Calculated properties

| formula | space group | case | functional | remark | result | expt. |
|---|---|---|---|---|---|---|
| monoclinic Sn3S2I2 | C2/m | - | PET-MAD-S 1.6 (machine-learned potential) | - | compression modulus 18 GPa | - |
| orthorhombic PbGe2Si2 | Imm2 | cell parameters taken from SnGe2Si2 | DFT-LDA | - | DOS near EF (about ±0.2 eV) 0.079 states/eV per atom | - |
| cubic Sc-Au-Al compound ScAu4Al | F-43m | - | DFT (PBEsol) | - | mean atomic volume 18 A^3/atom | - |
| monoclinic Mg3CdSSeTe2 | Cm | - | r2SCAN meta-GGA | - | frequency of the lowest Γ-point optical mode (negative values denote imaginary frequencies) 57.53 cm^-1 | - |
| cubic NaAg3ZrS4 (sodium silver zirconium sulfide) | P-43m | - | rev-vdW-DF2 | - | mean atomic volume 25 A^3/atom | - |
| cubic V-Pt-In compound V6PtIn | Pm-3 | - | HSE06 hybrid DFT | - | DOS near EF (about ±0.2 eV) 0.712 states/eV per atom | - |
| zinc-blende SiGe | F-43m | +0.75% uniaxial strain along [110] | Tersoff (force field) | - | mean atomic volume 21 A^3/atom | - |
| rhombohedral NaAgF6 (sodium silver fluoride) | R-3 | - | DFT (PBEsol) | - | GH 6.78 GPa; Young's modulus E in the Hill approximation 16.86 GPa; elastic stiffness coefficient c11 17.69 GPa; elastic stiffness coefficient c12 2.58 GPa; elastic stiffness coefficient c13 10.16 GPa | - |
| monoclinic InAl3P2Sb2 | Cm | - | DFT (PBEsol) | - | mean atomic volume 26 A^3/atom | - |
| tetragonal Cs-Rb-Ca-Bi compound CsRbCa2Bi2 | P4mm | - | HSE06 hybrid DFT | - | computed direct band gap 1.580 eV; mh* (harmonic average over directions) 1.958 m_0 | - |
| hexagonal VB2 | - | uniaxial strain ε = +3% along [0001] | N12 | - | mean atomic volume 8 A^3/atom | unstrained VB2 (P6/mmm): volume = 7.93 Å³/atom (295 K, diffraction) |
| Ba2Ge3Si | P-6m2 | - | HSE06 hybrid DFT | - | mean atomic volume 27 A^3/atom | - |
| triclinic C2INO | P-1 | at p = 2 GPa | r2SCAN+D3(BJ) | - | mean atomic volume 18 A^3/atom | - |
| La2AsSe | P4/mmm | - | N12 | - | mean atomic volume 28 A^3/atom | - |
| tetragonal RbLi2BN2 | I4/mmm | - | r2SCAN meta-GGA | - | crystallographic density Dx 3.072 g/cm³; mean nearest-neighbor separation 1.893 Å; a 4.059 Å; lattice parameter c 9.068 Å; mean distance d_avg of the 22 nearest atoms from the Rb site 3.070 Å | - |
| Mn2CoSn | F-43m | +2.4% uniaxial strain along [111] | DFT (PBEsol) | doubtful | magnetization M 0.7 μB/atom | unstrained Mn2CoSn (F-43m): saturation moment per atom = 0.745 μB (polycrystal, 5 K, SQUID) |